DFT results

[PBE+D3(BJ)] B2NP (Amm2), [100] axis strained uniaxially by -3%: bulk elastic modulus = 168 GPa
[r²SCAN+rVV10] Li4HCl3 (Pm-3m) (remark: doubtful: it includes the strain energy of another functional's geometry): heat of formation = -1.63 eV atom⁻¹
[DFT-PBEsol] zinc-blende gallium(III) antimonide, pressurized to 1 GPa: Poisson's ratio (Hill) = 0.262, polycrystalline longitudinal sound velocity = 4.203 km/s, aggregate shear-wave velocity VS = 2.388 km/s, elastic Debye temperature θD = 260.3 K [experiment: GaSb (F-43m): Debye temperature 269 K (from the low-temperature elastic constants, on a single crystal); GaSb (F-43m) at ambient pressure: Poisson's ratio 0.248 (isotropic average of measured elastic constants), longitudinal speed of sound 4.26 km/s (298 K), transverse speed of sound 2.52 km/s]
[DFT (LDA)] BeLiSb (P4/nmm): bulk elastic modulus = 45 GPa
[DFT-PBEsol] defect chalcopyrite cadmium gallium sulfide (I-4): heat of formation = -0.70 eV atom⁻¹
[DFT-PBEsol] KO3Cl phase II: crystallographic density Dx = 2.507 g/cc, average nearest-neighbor distance = 1.770 Å, lattice parameter a = 5.715 Å, unit cell dimension c = 8.609 Å, average of the 3 shortest interatomic distances from the Cl site = 1.503 Å [experiment: KO3Cl (monoclinic, P21/m): density 2.32 g/cm³ (specific gravity)]
[PET-MAD-S 1.6 (machine-learned potential)] B1 magnesium monosulfide: κl,avg (300 K) = 17.59 W/(m K), direction-averaged lattice contribution to the thermal conductivity at room temperature with every element isotopically pure = 18.60 W/(m K)
[DFT-PBEsol] antifluorite dilithium sulfide (Fm-3m), +1.5% biaxial strain parallel to (110): softest optical mode frequency at q = 0 (negative if unstable) = 310.6 cm⁻¹
[DFT-PBEsol] AlIrAgCu (P3m1): mean density of states in a window of roughly ±0.2 eV centred on EF = 0.399 states/eV per atom, Fermi-surface average of vF = 6.672 10⁵ m/s, shear modulus (VRH average) = 70.39 GPa, Young's modulus (Voigt–Reuss–Hill average) = 185.7 GPa, elastic stiffness c11 = 284.6 GPa, elastic stiffness c12 = 123.3 GPa
[PBE+D3(BJ)] hexagonal cadmium(II) selenide, -2% biaxial strain parallel to (0001): me* = 0.06 mₑ [experiment: unstrained CdSe (wurtzite, P63mc): electron mass 0.13 m_e (300 K)]
[PW91] V (Im-3m): atomic volume = 13.6 Å3/atom [experiment: volume 13.78 Å³/atom (diffraction)]
[DFT-PBEsol] AlSrGeH (P3m1): theoretical direct band gap = 1.306 eV
[DFT-PBE] Nb2HfCN2 (P-3m1): heat of formation = -1.20 eV atom⁻¹
[DFT-PBEsol] Ta2Nb (P-3m1), constrained to the NbMo2 lattice: softest optical mode frequency at q = 0 (negative if unstable) = 107.3 cm⁻¹, e-ph resistivity at room temperature (I ∥ ab) = 13.43 μΩ-cm, 300 K lattice-scattering resistivity along c = 13.65 μΩ-cm, λ = 0.864, electronic mean free path at room temperature = 4.001 nm
[DFT-PBEsol] dolomite-type CdMgC2O6 (R-3): shear modulus (VRH average) = 49.35 GPa, Young's modulus (Voigt–Reuss–Hill average) = 128.7 GPa, elastic stiffness c11 = 225.9 GPa, elastic stiffness c12 = 88.89 GPa, elastic stiffness c13 = 71.68 GPa
[r²SCAN+D3(BJ)] zinc-blende boron monophosphide (F-43m): me* = 0.30 mₑ [experiment: electron mass 0.67 m_e (zincblende, 300 K)]
[DFT-PBEsol] B11 AgZr (P4/nmm), [110] axis strained uniaxially by +1.2%: lattice parameter a = 3.467 Å, unit cell dimension c = 6.481 Å, crystallographic density Dx = 8.490 g/cc, average nearest-neighbor distance = 2.873 Å, d_min(Zr–first shell) = 2.895 Å, d_max from Zr to its first coordination shell = 3.467 Å [experiment: unstrained AgZr (B11, P4/nmm): a = 3.471, c = 6.603 Å]
[DFT-r2SCAN] HfZr2C3 (P-3m1) (remark: doubtful): ħω_p,ab = 3.388 eV
[DFT-PBEsol] Hf3ZrN4 (P-6m2) (remark: doubtful): mean density of states in a window of roughly ±0.2 eV centred on EF = 0.275 states/eV per atom
[DFT-PBEsol] L12 Pt3Sc: room-temperature resistivity = 15.0 μΩ-cm
[DFT-PBEsol] fcc palladium, [001] axis strained uniaxially by +2.4%: crystallographic density Dx = 12.10 g/cc, average nearest-neighbor distance = 2.713 Å, d_min(Pd–first shell) = 2.713 Å, d_max from Pd to its first coordination shell = 2.760 Å, ⟨ε⊥⟩ = -0.954 % [experiment: unstrained Pd (Fm-3m): density 12 g/cm³ (at STP)]
[GW (G0W0 from PBE)] B4 zinc monoxide, -1% biaxial strain parallel to (0001): theoretical bandgap energy = 1.79 eV [experiment: unstrained ZnO (P63mc): band gap 3.35 eV (300 K)]
[DFT (LDA)] NaCl-type strontium monoselenide: Poisson's ratio (Hill) = 0.240, polycrystalline longitudinal sound velocity = 4.372 km/s, aggregate shear-wave velocity VS = 2.557 km/s, elastic Debye temperature θD = 275.7 K
[DFT-PBEsol] rhombohedral germanium(II) telluride, pressurized to 0.5 GPa: elastic stiffness c33 = 61.11 GPa, elastic stiffness c44 = 44.72 GPa, Poisson's ratio (Hill) = 0.201, polycrystalline longitudinal sound velocity = 3.822 km/s, aggregate shear-wave velocity VS = 2.337 km/s, elastic Debye temperature θD = 259.7 K [experiment: GeTe (R3m) at ambient pressure: longitudinal speed of sound 3.3 km/s (polycrystal, resonant ultrasound spectroscopy), Debye temperature 166 K (calorimetric, from liquid-helium-range heat capacity); GeTe (rhombohedral, R3m) at ambient pressure: Poisson's ratio 0.25 (ceramic, 300 K, derived from ultrasonic sound velocities), transverse speed of sound 1.959 km/s (ceramic, 300 K, ultrasonic flaw detector)]
[DFT-PBE] FeSeS (P2/m), m/n superlattice, m = 1, n = 1: me* = 1.96 mₑ
[DFT-PBEsol] CsAu (caesium auride) (Pm-3m), +1% (001) biaxial strain, out-of-plane dimension fixed: theoretical direct band gap = 1.362 eV
[DFT-PBEsol] Hf2CN (P-6m2): heat of formation = -1.31 eV atom⁻¹
[DFT-PBE] L12 Ga3Sc (Pm-3m): mean density of states in a window of roughly ±0.2 eV centred on EF = 0.438 states/eV per atom
[PBEsol on HSE06 bands with spin–orbit coupling] BeZnSeTe (R3m), -1% biaxial strain in the (0001) plane: one-third of the trace of the electron mobility tensor at room temperature = 863.6 cm²/(V s), μn (∥ strain plane, avg., 300 K) = 853.8 cm²/(V s), electron mobility μe normal to the strain plane at room temperature = 883.1 cm²/(V s), directionally averaged hole mobility at room temperature = 268.9 cm²/(V s), average hole mobility in the strained plane at room temperature = 352.9 cm²/(V s), hole mobility perpendicular to the strained plane at room temperature = 101.1 cm²/(V s)
[DFT-PBE] NaCl-type zirconium monoboride: atomic volume = 14.7 Å3/atom
[revPBE] 2H-carborundum (P6_3mc), [0001] axis strained uniaxially by -1.2%: theoretical direct band gap = 3.847 eV [experiment: unstrained SiC (3C, F-43m): smallest direct gap 6.0 eV (298 K)]
[PW91] NiAs-type scandium monotelluride: mean density of states in a window of roughly ±0.2 eV centred on EF = 0.780 states/eV per atom, Fermi-surface average of vF = 3.188 10⁵ m/s